Calculated properties

DFT-HSE06 run on Na2NiGa6Al20O41 [Cm, no. 8] finished: calculated direct gap E_g^dir = 4.50 eV
DFT-HSE06 run on BaCdTiTe4 [Ama2, no. 40] finished: calculated direct gap E_g^dir = 2.20 eV, calculated fundamental gap including spin–orbit effects = 2.04 eV
DFT-HSE06 run on Ruddlesden-Popper Ba2SnO4 [I4/mmm] finished: calculated direct gap E_g^dir = 4.72 eV
DFT-HSE06 run on Cs3YF6 [Ia-3, no. 206] finished: calculated direct gap E_g^dir = 7.18 eV
DFT-HSE06 run on alpha-tin monoselenide [Pnma, no. 62] finished: calculated direct gap E_g^dir = 1.30 eV, calculated fundamental gap including spin–orbit effects = 1.01 eV; vs lab value: smallest direct gap 1.2 eV (orthorhombic, 300 K), band gap 0.9 eV (orthorhombic)
r²SCANh run on Hf2N2Po [P42/nmc, no. 137] finished: calculated direct gap E_g^dir = 1.63 eV, calculated fundamental gap including spin–orbit effects = 1.10 eV, density ρ = 9.99 g/cm³, energy relative to the most stable decomposition products = -11 meV atom⁻¹
DFT-HSE06 run on Se8S [C2] finished: calculated direct gap E_g^dir = 1.83 eV, calculated fundamental gap including spin–orbit effects = 1.65 eV
DFT-r2SCAN run on MgAl4As4Te [P21, no. 4] finished: calculated direct gap E_g^dir = 2.31 eV
DFT-HSE06 run on SrRuO4 [P-6, no. 174] finished: calculated direct gap E_g^dir = 2.73 eV
DFT-HSE06 run on RbLaO2 [R-3m, no. 166] finished: calculated direct gap E_g^dir = 4.85 eV, calculated fundamental gap including spin–orbit effects = 4.75 eV, density ρ = 5.39 g/cm³, energy relative to the most stable decomposition products = -89 meV atom⁻¹
DFT-HSE06 run on AsS3 [P321, no. 150] finished: calculated direct gap E_g^dir = 3.29 eV
r²SCAN+rVV10 run on BaMg3GeBiF [P-3m1, no. 164] finished: calculated direct gap E_g^dir = 1.12 eV
DFT-HSE06 run on CdBeS2 [P41212] finished: calculated direct gap E_g^dir = 3.57 eV
DFT-HSE06 run on neodymium oxychloride [P4/nmm, no. 129] (remark: 4f levels left out) finished: calculated direct gap E_g^dir = 6.15 eV; vs lab value: NdOCl (P4/nmm): band gap 4.57 eV (nanostructure)
r²SCANh run on CaCdSn2As4 [I-4] finished: calculated direct gap E_g^dir = 0.96 eV, calculated fundamental gap including spin–orbit effects = 0.90 eV, density ρ = 4.79 g/cm³, energy relative to the most stable decomposition products = 82 meV atom⁻¹
DFT-HSE06 run on silicon carbide [P3, no. 143] finished: calculated direct gap E_g^dir = 3.63 eV; vs lab value: SiC (cubic, F-43m): smallest direct gap 6.0 eV (300 K)
DFT-HSE06 run on Dy2ZnGa2O7 [Pnnm] (remark: 4f levels left out) finished: calculated direct gap E_g^dir = 4.31 eV
DFT-HSE06 run on CdZrO3 [Pnma] finished: calculated direct gap E_g^dir = 4.16 eV
HSEsol run on strontium lanthanum gallate [Cmcm, no. 63] finished: calculated direct gap E_g^dir = 4.79 eV, calculated fundamental gap including spin–orbit effects = 4.74 eV, density ρ = 6.62 g/cm³, energy relative to the most stable decomposition products = 8 meV atom⁻¹; vs lab value: SrLaGaO4 (K2NiF4 type, I4/mmm): density 6.388 g/cm³
DFT-HSE06 run on ordered Sm2Cd0.5Zn0.5PdO6 [P-1, no. 2] (remark: 4f levels left out) finished: calculated direct gap E_g^dir = 2.73 eV, calculated fundamental gap including spin–orbit effects = 2.72 eV
DFT-HSE06 run on ZrTa2O7 [C2/c, no. 15] finished: calculated direct gap E_g^dir = 4.99 eV, calculated fundamental gap including spin–orbit effects = 4.86 eV
DFT-HSE06 run on lanthanum rhodate [R-3c, no. 167], spin-paired calculation finished: calculated direct gap E_g^dir = 2.27 eV, density ρ = 7.87 g/cm³; vs lab value: LaRhO3 (Pnma): band gap 1.6 eV; LaRhO3 (perovskite, Pnma): density 7.866 g/cm³ (from unit-cell volume)
DFT-HSE06 run on KNa11BiNb3O16 [C2, no. 5] finished: calculated direct gap E_g^dir = 3.96 eV
DFT-HSE06 run on SrSn(PO4)2 [C2/c, no. 15] finished: calculated direct gap E_g^dir = 6.09 eV, calculated fundamental gap including spin–orbit effects = 5.87 eV, density ρ = 4.06 g/cm³, energy relative to the most stable decomposition products = -11 meV atom⁻¹; vs lab value: density 4.146 g/cm³ (single crystal, 298 K, X-ray density, single-crystal X-ray diffraction); SrSn(PO4)2 (phase not stated): optical gap 3.76 eV (UV absorption edge, UV-Vis absorption)